When unstrained Ba (Im-3m) is measured, the resistivity is 33.2 μΩ cm (polycrystal, 293 K, handbook value). When unstrained Ba (bcc, Im-3m) is measured, the resistivity is 35.7 μΩ cm (293 K). We ran DFT-PBEsol on Ba-I (+1.2% strain applied along the [111] axis) and found that its ρab (phonon-limited, 300 K) is 30.71 μΩ·cm, its e-ph resistivity at room temperature (I ∥ c) is 30.13 μΩ·cm, its λ is 0.268 and its mean free path of electrons at room temperature is 9.569 nm.

Experiment gives unstrained Ni3Si (Pm-3m) a resistivity of 90 μΩ cm (295 K, upper end of the range 80–90 quoted in a review's table) and a resistivity of 93 μΩ cm (293 K). We ran DFT-r2SCAN on Ni3Si (Pm-3m) (+1.6% uniaxial strain along [111]) (remark: doubtful) and found that its ρab (phonon-limited, 300 K) is 38.76 μΩ·cm, its e-ph resistivity at room temperature (I ∥ c) is 40.07 μΩ·cm, its λ is 0.129 and its mean free path of electrons at room temperature is 8.922 nm.